Computed values

[PET-OMAD-S (machine-learned potential)] bismuth orthophosphate (Cmmm): volume = 12 Å³ per atom; vs measured: BiPO4 (P21/m): volume 13.44 Å³/atom (diffraction)
[PET-MAD-S 1.6+D3(BJ) (machine-learned potential)] 2H-stannic sulfide, at 3 GPa: volume = 21 Å³ per atom
[r²SCAN+D3(BJ)] W2Mo2SSe7 (P3m1): volume = 20 Å³ per atom
[PBE+U] Eu₅Si₂Bi₂ (Cmce): volume = 33 Å³ per atom
[r²SCAN+SOC] Hf3ZrO8 (I-42m): volume = 11 Å³ per atom
[PET-OMat-S (machine-learned potential)] ZrTaNb₄N₆ (P3m1): volume = 11 Å³ per atom
[DFT-PBEsol] Cu₅Zn (P3̄m1): volume = 12 Å³ per atom
[PBE+D3(BJ)] MgZn₃S₃Te (P3m1), -1.5% uniaxial strain along [11-20]: volume = 23 Å³ per atom
[PBE+U] CdZnF₄ (Cmmm): volume = 14 Å³ per atom
[PET-OMat-S+D3(BJ) (machine-learned potential)] Ge₃Si₃N₈ (Pm): volume = 11 Å³ per atom
[DFT-PBE] Mg₁₁La₅Co₆ (Cmmm): volume = 22 Å³ per atom
[MEAM (force field)] CoCu (P6̄m2), -2.4% biaxial strain in the (11-20) plane: volume = 11 Å³ per atom
[DFT (LDA)] GaN (P63/mmc): volume = 15 Å³ per atom; vs measured: GaN (P63mc): volume 11.52 Å³/atom (diffraction)
[MACE-MPA-0 (machine-learned potential)] Ta₅Cr₅N₁₂ (P321): volume = 10 Å³ per atom
[PBE+D3(BJ)] NbMoS4 (P-6m2), +0.5% uniaxial strain along [1-100]: volume = 18 Å³ per atom
[PET-OMAD-S+D3(BJ) (machine-learned potential)] CuPt-ordered In2PAs (R3m): volume = 26 Å³ per atom
[PBE+D3(BJ)] copper monoiodide (P4/nmm), +1% uniaxial strain along [110]: volume = 25 Å³ per atom; vs measured: unstrained CuI (F-43m): volume 29.08 Å³/atom (diffraction)
[Vashishta (force field)] 14H-carborundum (P3m1), +0.5% biaxial strain in the (10-10) plane: volume = 10 Å³ per atom; vs measured: unstrained SiC (P3m1): volume 10.35 Å³/atom (diffraction)
[PET-MAD-S 1.6 (machine-learned potential)] Cd₈S₅Se₃ (Pm), +0.5% uniaxial strain along [001]: volume = 27 Å³ per atom
[PBE+U] CsRb₃MnO₄ (P1̄): volume = 23 Å³ per atom
[DFT-PBEsol] InGaSb₂ (Cm), R3m order: volume = 32 Å³ per atom
[SevenNet-0 (machine-learned potential)] TiSi₅C₆ (P3m1): volume = 11 Å³ per atom
[MACE-MPA-0 (machine-learned potential)] TaVCSi (R3m), +0.75% biaxial strain in the (0001) plane: volume = 13 Å³ per atom
[DFT-PBE] Ge2BiSbTe5 (Cm), +3% biaxial strain in the (010) plane: volume = 35 Å³ per atom